Compound; Symmetry; Case; Theory; Remark; Result; expt.
BiFeO3; R-3c; -; PBEsol+DMFT; -; "largest lasting magnetic moment of any d shell in the paramagnetic regime 4.667 μB; largest unscreened (instantaneous) d-shell local moment 4.697 μB"; -
Ba2GaFe3O8; P3; -; r2SCAN meta-GGA; not the ground state; volume 16.3 A^3/atom; -
CHf2Se MAX phase; -; (0001) biaxial strain, ε = +1.6%; r2SCAN meta-GGA; -; calculated band-gap energy 0.00 eV; -
Al5Mo; P6322; -; r2SCAN+rVV10; -; E_f -0.27 eV per atom; -
Al2Mn; P4/mmm; -; DFT (PBEsol); -; total magnetic moment per atom 0.40 Bohr magnetons per atom; -
O4S3Y4; Amm2; pressure: 3 GPa; SevenNet-l3i5 (machine-learned potential); -; volume 16.7 A^3/atom; -
MoNi2Zn; P4/mmm; -; PET-OMat-S (machine-learned potential); -; E_f -0.15 eV per atom; -
CGe2Si7; Imm2; -; r2SCAN meta-GGA; -; largest Ge–ligand distance in the first coordination shell 2.358 Å; -
C4Cl3CoO4Si; R3; uniaxial strain ε = -0.75% along [11-20]; rVV10; -; "strain energy per atom 0.018 meV per atom; σ_uniaxial (tensile > 0) -0.040 GPa"; -
In6NP4As; P3m1; -; DFT (PBEsol); -; volume 24.1 A^3/atom; -
orthorhombic SiSr2; Pnma; -; WC; -; hole eff. mass (directional harmonic avg.) 0.186 m_0; -
Sc2Se; P63mc; -; MS-B86bl; -; density of states within about 0.2 eV of the Fermi energy 1.096 states/eV per atom; -
CdLi2Te2; P21/m; pressure: 1.5 GPa; r2SCAN+rVV10; -; calculated direct gap Eg,dir 1.138 eV; -
PbHgSe2; I-42d; -; DFT (PBEsol); -; electron band mass 0.43 m_0; -
Cd2O8V3; C2/m; -; PET-OMat-S (machine-learned potential); -; "shear modulus (VRH average) 42.41 GPa; Hill Young's modulus EH 114.8 GPa; VRH Poisson's ratio 0.354; polycrystalline longitudinal sound velocity 5.996 km s⁻¹; transverse wave speed cT in a polycrystalline solid 2.851 km s⁻¹; Debye temperature (elastic) 412.8 K"; -
LuNb2ScSi2; P4mm; -; r2SCAN meta-GGA; -; density of states within about 0.4 eV of the Fermi energy 0.725 states/eV per atom; -
CdCu2O2SiTe2; C2; -; HSE06 hybrid DFT; -; "threshold energy for strong absorption (10 per micrometer) 2.752 eV; reflectance R at λ = 589 nm 25.92 %; index of refraction at 589 nm 3.070; imaginary part of the refractive index at 589 nm 0.111; index of refraction at 193 nm 1.964; imaginary part of the refractive index at 193 nm 1.684"; -
C6H16Al2Cl4N2; P-1; pressure: 1 GPa; HSE06+D3(BJ); -; volume 10.4 A^3/atom; -
AlGa2GdNi4; R-3m; -; SevenNet-0 (machine-learned potential); -; incompressibility 108 GPa; -
Fe2AlB2; Cmmm; -; DFT-LDA; -; "density of states within about 0.2 eV of the Fermi energy 0.644 states/eV per atom; spin polarization around the Fermi energy -8.43 %; maximum local spin moment 1.043 μB"; ordered moment = 1 μB (orthorhombic AlFe2B2 type, powder, for Fe, magnetometry)
C18H10Cl2O2S2; P-1; uniaxial strain ε = -3.6% along [100]; r2SCAN+D3(BJ); -; softest optical mode frequency at q = 0 (negative if unstable) 55.96 cm^-1; -
NaAgMnTe2; Cm; -; DFT (PBEsol); doubtful; electron band mass 2.19 m_0; -
Zr4Te5S; C2/m; -; BEEF-vdW; doubtful: it includes the strain energy of another functional's geometry; E_f -0.99 eV per atom; -
BiGeSe2Y4; Imma; ordered, space group Imma, 46% unlike pairs; GAM; doubtful: it includes the strain energy of another functional's geometry; E_f -0.78 eV per atom; -
TaAsSe; Immm; -; vdW-DF3-opt1; -; density of states within about 0.2 eV of the Fermi energy 0.513 states/eV per atom; -
AsTe; Fm-3m; -; r2SCAN meta-GGA; -; "density of states within about 0.2 eV of the Fermi energy 0.480 states/eV per atom; Fermi velocity averaged over the Fermi surface 15.94 10⁵ m/s"; -
Ge2STe; Pmc21; -; DFT (PBEsol); -; calculated band-gap energy 0.22 eV; -
C26H18N4Ni; Cmc21; pressure: 4.5 GPa; HSE06 hybrid DFT; -; calculated band-gap energy 1.86 eV; -
C3Ge5PbSi7; R3m; pressure: 4 GPa; GFN1-xTB (tight binding); -; density of states within about 0.4 eV of the Fermi energy 0.103 states/eV per atom; -
MgPd4Zn2Ga; P4/mmm; -; r2SCAN meta-GGA; -; density of states within about 0.4 eV of the Fermi energy 0.296 states/eV per atom; -
As2BrClSr4; P1; -; CAM-B3LYP; doubtful: it includes the strain energy of another functional's geometry; ΔE relative to the P2/m configuration -0.642 meV per atom; -
HfCoGe; Pnma; +2.4% biaxial strain in the (001) plane, other dimensions held; r2SCAN meta-GGA; -; mean in-plane normal stress in the tension-positive convention 8.256 GPa; -